Compound	Symmetry	Method	Result	experimental value
TiNiAl	Cmcm	r2SCAN	theoretical VBM–CBM gap 0.00 eV	-
Y₂Al	Pnma	r2SCAN	formation energy from the elements -0.34 eV per atom	-
Na₂HgO₂	Fddd	r²SCANh	volume 15.8 Å³/atom	Na2HgO2 (I4/mmm): volume 15.58 Å³/atom (diffraction)
Ti₂TcRu	Fm3̄m	r2SCAN	B_0 222 GPa	-
sodium fluoride	Cmcm	r2SCAN	density ρ 2.87 g cm⁻³; formation energy with respect to competing phases 92 meV/atom; energy of cohesion 3.84 eV per atom	NaF (Fm-3m): cohesive energy 181.8 kcal/mol (experimental atomization energy per formula unit); NaF (villiaumite, Fm-3m): density 2.8021 g/cm³ (X-ray)
ReCoIr4	Amm2	r2SCAN	G-modulus 164.6 GPa; E-modulus 427 GPa	-
Ba₄Se₃Cl₂	R3̄m	G0W0 with the Bethe-Salpeter equation (from r²SCAN)	G0W0-BSE energy of the first direct exciton 3.88 eV; theoretical electron–hole binding energy counted in the optical gap E_opt 0.51 eV	-
CsNaCrO₄	P3	r2SCAN	volume 17.5 Å³/atom	-